Calculated properties

Within r²SCAN, PbAg$_{2}$S$_{2}$ [P-3m1] is found to have an energy of formation of -0.33 eV/atom.

Within r²SCAN, Ga$_{3}$PAsN [Imm2] is found to have an energy of formation of -0.30 eV/atom.

NaLiSe [P4/nmm] was studied in PET-OMat-S+D3(BJ) (machine-learned potential), where its energy of formation equals -1.25 eV/atom.

Within vdW-DF2, Hf$_{4}$ZnO$_{2}$S [P-6m2] (remark: doubtful: it includes the strain energy of another functional's geometry) is found to have an energy of formation of -1.41 eV/atom.

InGaSe2 [Cc] was studied in r²SCAN+D4 (remark: doubtful: it includes the strain energy of another functional's geometry), where its energy of formation equals -0.55 eV/atom.

Ag$_{2}$HgSiS$_{2}$Se$_{2}$ [C2] was studied in SCAN (remark: doubtful: it includes the strain energy of another functional's geometry), where its energy of formation equals -0.34 eV/atom.

Within r²SCAN+D3(BJ)-ATM, TaWSe$_{3}$Te [P3m1] is found to have an energy of formation of -0.59 eV/atom.

ZrMoSi$_{4}$C$_{6}$ [Pmm2] was studied in PBEsol, where its energy of formation equals -0.01 eV/atom.

Within PBEsol, TiNbN [P4/nmm] is found to have an energy of formation of -1.24 eV/atom.

Within r²SCAN, NiIn$_{6}$ [P4/mmm] is found to have an energy of formation of -0.02 eV/atom.

LaPt$_{2}$Cu$_{2}$ [P4/mmm] was studied in PBEsol+SOC (remark: doubtful: it includes the strain energy of another functional's geometry), where its energy of formation equals -0.53 eV/atom.

Within PBEsol, CaNb$_{2}$Ru$_{3}$ [P4/mmm] is found to have an energy of formation of -0.16 eV/atom.

TiPtHg [P4/nmm] was studied in MACE-MPA-0 (machine-learned potential), where its energy of formation equals -0.47 eV/atom.

Within LDA, Sn$_{3}$TeSe$_{8}$ [R-3m] (remark: doubtful: it includes the strain energy of another functional's geometry) is found to have an energy of formation of -0.24 eV/atom.

Within PBEsol, ordered Na$_{2}$AgBr$_{2.5}$Cl$_{0.5}$ [Cmmm] is found to have an energy of formation of -1.25 eV/atom.

CuAl$_{4}$Si [I4$_{1}$/amd] was studied in HSE06 (remark: doubtful: it includes the strain energy of another functional's geometry), where its energy of formation equals -0.02 eV/atom.

Within HSE06, RbCsAg$_{3}$AuAs$_{2}$ [Cm] is found to have an energy of formation of -0.26 eV/atom.

Ba2NiAgN [P4/mmm] was studied in SOGGA, where its energy of formation equals -0.38 eV/atom.

Within HSE06, Mg$_{5}$CdS$_{6}$ [C2/m] is found to have an energy of formation of -1.42 eV/atom.

Mg$_{3}$MoW$_{2}$Rh$_{6}$ [Cmmm] was studied in PBEsol, where its energy of formation equals -0.32 eV/atom.

Within GAM, MoPt$_{2}$ [I4/mmm] is found to have an energy of formation of -0.08 eV/atom.

Experimentally, GaSb (F-43m) has a formation enthalpy of -41.9 kJ/mol. Within PET-OMAD-S (machine-learned potential), NaCl-type gallium antimonide is found to have an energy of formation of 0.03 eV/atom.

Within HSE06, rubidium dibromoiodide [P6$_{3}$/mmc] is found to have an energy of formation of -1.09 eV/atom.

Within MACE-MPA-0 (machine-learned potential), Nb$_{2}$Ru$_{3}$Sn$_{2}$ [R3m] is found to have an energy of formation of -0.30 eV/atom.